Q: What does SevenNet-l3i5+D3(BJ) (machine-learned potential) give for Ag2Bi2O2SSe (P4mm)?
A: The incompressibility is 91 GPa.

Q: What does hybrid DFT (HSE06) give for Ag₂CdBr₂I₂ (P1, no. 1)?
A: The incompressibility is 11 GPa.

Task: estimate the DFT (PBEsol) result for LiIn3P2Te2 (P-4m2).
Answer: incompressibility 42 GPa

Task: estimate the MACE-MPA-0 (machine-learned potential) result for Ru₃AgCu₂ (P3m1, no. 156).
Answer: incompressibility 179 GPa

Q: What does PET-OMAD-S (machine-learned potential) give for Nb₂Ru₅ (R-3m, no. 166)?
A: The incompressibility is 260 GPa.

Task: estimate the MACE-MPA-0 (machine-learned potential) result for Ni₂AuCuSn₄ (P-3m1, no. 164).
Answer: incompressibility 86 GPa

Q: What does DFT (r2SCAN) give for SrIrPd (Imma, no. 74)?
A: The incompressibility is 122 GPa.

Q: What does MACE-MPA-0 (machine-learned potential) give for AgHgCdSiS₄ (I-4, no. 82) (remark: doubtful: it relaxed to a cell whose proportions differ from the given one's by over 8%)?
A: The incompressibility is 35 GPa.

Q: What does EAM (force field) give for Pd₅Ni₇ (Cmmm, no. 65)?
A: The incompressibility is 155 GPa.

Q: What does MACE-MPA-0 (machine-learned potential) give for TaMoFe₄ (P-3m1, no. 164)?
A: The incompressibility is 192 GPa.

Q: What does hybrid DFT (HSE06) give for MgMnIrPt (F-43m, no. 216) (remark: not the ground state)?
A: The incompressibility is 162 GPa.

Task: estimate the PET-OMat-S (machine-learned potential) result for Li₂MgCl₄ (Cmmm, no. 65).
Answer: incompressibility 24 GPa

Task: estimate the DFT (PBEsol) result for Sc₂GeSe₄ (Fd-3m, no. 227).
Answer: incompressibility 55 GPa

Q: What does DFT (r2SCAN) give for Cd3Be2Se4Te (Imm2)?
A: The incompressibility is 52 GPa.

Task: estimate the DFT (r2SCAN) result for Ta₂Ga (I4/mmm, no. 139).
Answer: incompressibility 186 GPa

Q: What does DFT (r2SCAN) give for Ti₃ZrC₃ (Cmcm, no. 63) (in the unit cell of Ti₃VC₃)?
A: The incompressibility is 291 GPa.

Task: estimate the hybrid DFT (HSE06) result for CsCaBi (P4/nmm, no. 129) (at 3 GPa).
Answer: incompressibility 29 GPa

Task: estimate the DFT (PBEsol) result for Ru₂CoAl (P4/mmm, no. 123).
Answer: incompressibility 248 GPa

Q: What does DFT (PBEsol) give for Zr₃Bi₂Ga (Cmcm, no. 63)?
A: The incompressibility is 96 GPa.

Task: estimate the MACE-MPA-0 (machine-learned potential) result for V₂RhAuNi₈ (P-4m2, no. 115).
Answer: incompressibility 221 GPa

Task: estimate the DFT (PBEsol) result for antiperovskite Lu₃AlC.
Answer: incompressibility 94 GPa

Task: estimate the DFT (PBEsol) result for BeAg₂HfS₄ (I-42m, no. 121).
Answer: incompressibility 74 GPa

Q: What does DFT (r2SCAN) give for delafossite AgAlO₂ (R-3m, no. 166)?
A: The incompressibility is 175 GPa.

Q: What does PET-OMat-S (machine-learned potential) give for PtCuAl₂ (Cmme, no. 67)?
A: The incompressibility is 148 GPa.

Task: estimate the DFT (r2SCAN) result for YZrGe (P4/nmm, no. 129).
Answer: incompressibility 87 GPa

Task: estimate the SevenNet-l3i5 (machine-learned potential) result for rock-salt YSe.
Answer: incompressibility 77 GPa
As measured, it has a bulk modulus of 82 GPa (powder, high-pressure energy-dispersive XRD).

Task: estimate the MACE-MPA-0 (machine-learned potential) result for RuIn₂ (P4/mmm, no. 123).
Answer: incompressibility 91 GPa

Task: estimate the PET-OMAD-S (machine-learned potential) result for Ta₂In₂C (R-3m, no. 166).
Answer: incompressibility 134 GPa

Task: estimate the DFT (r2SCAN) result for Ti₂WMoC₄ (C2/m, no. 12).
Answer: incompressibility 316 GPa

Task: estimate the PET-MAD-S 1.6 (machine-learned potential) result for Li₂AgAuSb₄ (P1, no. 1).
Answer: incompressibility 18 GPa

Q: What does SevenNet-l3i5 (machine-learned potential) give for La₂Zr₂S₇ (Fd-3m, no. 227)?
A: The incompressibility is 75 GPa.

Task: estimate the DFT (r2SCAN) result for CaCoGe (Pnma, no. 62) (at 6 GPa).
Answer: incompressibility 115 GPa